DFT results

With DFT (PBE), we obtain for B4 N1 P3 in R3m a hole conductivity effective mass (directional harmonic mean) of 0.325 m0, a G_H of 132.2 GPa, a Young's modulus (Voigt–Reuss–Hill average) of 318.7 GPa, a stiffness matrix element C11 of 331.6 GPa and a stiffness matrix element C12 of 135.3 GPa.

With PBEsol+U, we obtain for the strontium calcium titanium oxide SrCaTi2O6 in Cmcm (remark: doubtful) an average electron effective mass of 0.76 m0.

With PBE+D3(BJ), we obtain for InGa3S4 in P3m1 (on the lattice of InGa3Se4) an average nearest-neighbour interatomic distance of 2.449 Å and a ⟨d_NN⟩ (S site, 3-fold coordination) of 2.449 Å.

Calculations on the cesium lithium bismuth chloride Cs2LiBiCl6 in P4/mmm with PET-OMat-S (machine-learned potential) yield a cell volume per atom of 33 A^3/atom.

Calculations on a sheet of BiSb5Se9 (+2.4% uniaxial strain in its plane, at right angles to a shortest lattice vector) with WC yield a calculated smallest direct gap of 0.766 eV.

With DFT (PBE), we obtain for cubic potassium hexachlorotellurate(IV) in Fm-3m a calculated smallest direct gap of 2.784 eV.

With AM05, we obtain for BaSrLaRuO6 in R3 (-1.5% biaxial strain in the (0001) plane) a net spin moment of 0.3 μ_B/atom.

With WC, we obtain for antiperovskite Co3GaN a formation enthalpy of -0.2 eV per atom.

With DFT (PBEsol), we obtain for the tantalum tungsten carbide TaWC2 in C2/m a formation enthalpy of -0.2 eV per atom.

With r2SCAN+rVV10, we obtain for NbMoSe4 in P-6m2 a N(E) within ~0.2 eV of E_F of 0.442 states/eV per atom.

With DFT (PBE), we obtain for PtNiGe in I-4m2 a N(E) within ~0.2 eV of E_F of 0.327 states/eV per atom and a mean Fermi speed of 8.228 10⁵ m/s.

Calculations on cryolite-type Na3LuF6 in P21/c with DFT (r2SCAN) yield a ⟨d_NN⟩ (Lu site, 6-fold coordination) of 2.137 Å.

With WC, we obtain for the titanium tantalum molybdenum silicide TiTaMoSi6 in P2 (remark: doubtful: it includes the strain energy of another functional's geometry) a formation enthalpy of -0.6 eV per atom.

With DFT (PBE), we obtain for CoSe (cobalt monoselenide) in Cmcm (biaxial ε_∥ = +2%, (001) plane) a cell volume per atom of 15 A^3/atom. In experiments on unstrained CoSe (P63/mmc), the volume is 15.12 Å³/atom (diffraction).

With MACE-MPA-0 (machine-learned potential), we obtain for intermetallic RuCuGa4 in Pmmm ((001) biaxial strain, ε_∥ = +1.5%, ε_⊥ = 0) an elastic strain energy of 4.063 meV/atom and an average in-plane stress (tensile positive) of 2.628 GPa.

With DFT (LDA), we obtain for the lithium indium cobalt oxide Li3In2CoO6 in C2/m a calculated energy gap of 1.0 eV.

Calculations on Ge5 Si1 Sn4 in Imm2 with MACE-MPA-0 (machine-learned potential) yield a G_H of 19.99 GPa, a Young's modulus (Voigt–Reuss–Hill average) of 53.30 GPa, a ν_VRH of 0.333, a theoretical Vickers hardness (H_v, empirical model) of 3.019 GPa, a longitudinal wave velocity of the polycrystalline aggregate of 3.902 km/s and a v_t (polycrystal) of 1.953 km/s.

With DFT (PBE), we obtain for Sc2Mn12GaGe11 in P-6m2 a net spin moment of 0.9 μ_B/atom.

Calculations on CrTi6C4Al in P-6m2 with DFT (PBEsol) yield a calculated energy gap of 0.0 eV.

Calculations on S1 Te3 Zn4 in Cm (+2% axial strain in the [010] direction) with MS2 yield a calculated smallest direct gap of 0.877 eV.

With CHGNet 0.3.0 (machine-learned potential), we obtain for the silver sodium chloride AgNa4Cl5 in Immm (biaxial ε_∥ = -4.5%, (001) plane) an elastic strain energy of 8.873 meV/atom and an average in-plane stress (tensile positive) of -1.484 GPa.

Calculations on NbN (niobium(III) nitride) in Fm-3m with DFT (PBEsol) (remark: doubtful) yield a mean Fermi speed of 8.213 10⁵ m/s.

With MS2, we obtain for a 2D sheet of niobium tungsten sulfide NbW2S6 a N(E) within ~0.2 eV of E_F of 0.320 states/eV per atom.

Calculations on CaCuP in P63/mmc with DFT (PBEsol) yield a softest optical mode frequency at q = 0 (negative if unstable) of 102.6 cm^-1.

Calculations on the lead niobium ruthenium oxide Pb2NbRuO6 in P4/mmm with SevenNet-l3i5 (machine-learned potential) (remark: without LO-TO splitting) yield a highest Γ-point phonon frequency of 693 cm^-1.

With MACE-MPA-0+D3(BJ) (machine-learned potential), we obtain for the yttrium scandium aluminum nitride YSc2Al2N5 in R3m (biaxial ε_∥ = +1.5%, (10-10) plane) an elastic strain energy of 6.083 meV/atom and an average in-plane stress (tensile positive) of 5.942 GPa.

With rev-vdW-DF2, we obtain for F2 S2 Si1 Sn1 in Pmn21 a hole conductivity effective mass (directional harmonic mean) of 1.187 m0.

With AM05, we obtain for the scandium titanium nitride ScTiN2 in R-3m a N(E) within ~0.4 eV of E_F of 0.310 states/eV per atom.

Calculations on the lithium tantalum niobium oxide Li2TaNbO6 in Cm with DFT (PBE) (remark: doubtful) yield an average electron effective mass of 0.88 m0.

Calculations on the lithium rhodium nickel carbide Li2RhNi2C2 in Pbam with DFT (PBE) yield a max. atomic spin moment m_s of 0.000 Bohr magnetons.

Calculations on Ge1 Ni3 Pd1 Si3 in Pm (pressurized to 8 GPa) with DFT (PBEsol) yield a N(E) within ~0.2 eV of E_F of 0.315 states/eV per atom.

With PET-MAD-S 1.6 (machine-learned potential), we obtain for the tantalum niobium phosphide TaNbP2 in P3m1 (remark: without LO-TO splitting) a highest Γ-point phonon frequency of 445 cm^-1.